Experimentally, ZnO (P63mc) has a volume of 11.80 Å³/atom (diffraction). According to HSEsol, zincite (ZnO) has a volume of 11.6 Å³ per atom.
At the DFT (PBEsol) level, IrNiCu2 (space group P4mm) shows a phonon-limited resistivity at 300 K of 15.5 μΩ cm.
At the r2SCAN+D3(BJ) level, TeS2 (space group C2) (ε_biax = +2.4% in the (100) plane) shows a lattice constant c of 5.021 Å, a density of 3.881 g/cm³, a mean distance to the nearest neighbour of 2.205 Å, a shortest distance from S to its first shell of neighbours of 2.073 Å, a longest distance from S to its first shell of neighbours of 2.073 Å and a strain normal to the (100) plane of -3.663 %.
According to r2SCAN meta-GGA, the Ni-Au-In compound NiAuIn (space group Imma) (under uniaxial strain of +2% in the [010] direction) has a volume of 18.4 Å³ per atom.
At the optB88-vdW level, GeSb2S2Te2 (space group R3m) shows a bulk modulus of 35 GPa.
At the PBEsol+DMFT level, tetragonal MoO2 (under +2.4% shear between [110] and [001]) shows a largest lasting moment of a d shell in the paramagnet of 1.753 μB and a largest instantaneous moment of a d shell of 2.209 μB.
At the HSE06 hybrid DFT level, GaIn2As2Sb (space group P1) shows a calculated band gap of 0.30 eV.
At the r2SCAN meta-GGA level, mercury lead sulfide (HgPb3S4) (space group P-43m) (remark: doubtful: the cell and its end members may not have kept one structure) shows an energy of mixing from HgS and PbS in the F-43m structure of 28.97 meV/atom.
At the DFT (PBEsol) level, the Ta-Nb-W compound Ta2Nb3W (space group Cmmm) shows a formation energy of -0.02 eV per atom.
At the MS-B86bl level, the Mg-Ta-Pt compound MgTaPt2 (space group P4/mmm) shows a formation energy of -0.78 eV per atom.
At the HSE06 hybrid DFT level, rock-salt TaC (space group Fm-3m) (under uniaxial strain of +1.5% in the [111] direction) shows a density of states within about 0.2 eV of the Fermi level of 0.260 states/eV per atom, a mean Fermi velocity of 11.54 10⁵ m/s, an energy relative to the unstrained cell of 3.849 meV/atom and a uniaxial stress, positive in tension of 7.682 GPa.
At the HSE12s+SOC level, GeSiC (space group P3m1) (at 3 gigapascals) shows a calculated band gap of 0.00 eV.
At the WC level, AuCdCuZn (space group F-43m) shows a formation energy of -0.07 eV per atom.
At the PET-MAD-S 1.6 (machine-learned potential) level, ZrScSiGeAs2 (space group Pmm2) shows a highest zone-centre vibration of the computed cell of 264.9 cm⁻¹ and an energy of mixing from ScZrGe2As2 and ScZrSi2As2 in the P4mm structure of 3.689 meV/atom.
At the HSE06 hybrid DFT level, ordered Sr0.25Ca0.75S (space group P4/mmm) shows an elastic Debye temperature of 421.4 K.
According to r2SCAN meta-GGA, Mg5NbO6 (space group C2/m) (remark: doubtful: a missing or small moment may come from starting with too little spin, or none; without LO-TO splitting) has a highest zone-center phonon of 598 cm⁻¹.
At the r2SCAN+D3(BJ)-ATM level, zirconium gold chloride (ZrAuCl6) (space group P-1) (ε_biax = -2% in the (010) plane) shows a calculated band gap of 0.00 eV.
According to DFT-LDA, the Zr-Nb-Re compound ZrNbRe2 (space group P4/mmm) has a density of states within about 0.2 eV of the Fermi level of 0.585 states/eV per atom and a mean Fermi velocity of 5.594 10⁵ m/s.
At the MS2 level, cobalt platinum silicide (Co3PtSi4) (space group R3) (remark: doubtful: it includes the strain energy of another functional's geometry) shows a formation energy of -0.36 eV per atom.
At the HISS+SOC level, Cd5ZnSeS3Te2 (space group Cm) shows a calculated smallest direct gap of 1.576 eV.
At the DFT (PBEsol) level, AlB2-type NbB2 (space group P6/mmm) shows a density of states within about 0.2 eV of the Fermi level of 0.341 states/eV per atom and a mean Fermi velocity of 8.244 10⁵ m/s.
At the r2SCAN+SOC level, In2Al4N3P3 (space group P3m1) shows a formation energy of -0.54 eV per atom.
According to BEEF-vdW, the Ni-In-Bi compound Ni3In2Bi (space group P-6m2) has a formation energy of -0.07 eV per atom.
According to r2SCAN meta-GGA, Ti2TaSiC4 (space group P3m1) has a density of 5.790 g/cm³, a mean distance to the nearest neighbour of 1.975 Å, a lattice constant a of 3.309 Å, a lattice constant c of 10.67 Å and a mean distance from the Ta site to its 4 nearest neighbours of 2.060 Å.
At the DFT (PBEsol) level, indium gallium aluminum arsenide (In2GaAlAs4) (space group I-42m) (lattice fixed to that of In2GaAlSb4) shows a calculated band gap of 0.00 eV.
At the DFT (PBEsol) level, In2CrSbO8 (space group Cmmm) shows a formation energy of -1.55 eV per atom.
According to PET-OMat-S (machine-learned potential), Al3InBAs5 (space group R3m) has a volume of 22.8 Å³ per atom.
According to DFT (PBEsol), barium strontium niobium oxide (Ba3SrNb2O9) (space group P-3m1) (ε_biax = +1.2% in the (0001) plane) (remark: without LO-TO splitting) has a highest zone-center phonon of 814 cm⁻¹.
Experiment gives AgAl (R-3m) a volume of 17.18 Å³/atom (diffraction). According to DFT-LDA, the Ag-Al compound AgAl (space group Pm) has a volume of 15.7 Å³ per atom.
According to PBE0, Mg2Sr2SiGe (space group Pmc2_1) has a volume of 25.6 Å³ per atom.
At the DFT-LDA level, NbW2MoC4 (space group Cmm2) shows a volume of 10.4 Å³ per atom.
At the r2SCAN meta-GGA level, lithium aluminum tin oxide (LiAlSn2O6) (space group R3) (remark: without LO-TO splitting) shows a highest zone-center phonon of 723 cm⁻¹.